ScIrCoO6 [P312], in the unit cell of LaIrCoO6 | HSE06 hybrid DFT | highest spin moment of any atom 1.200 μ_B
rock-salt calcium telluride [Fm-3m], biaxially strained by +3% in the (110) plane | DFT (PBEsol) | calculated band gap 1.25 eV [experimental value: unstrained CaTe (Fm-3m): optical gap = 4.1 eV]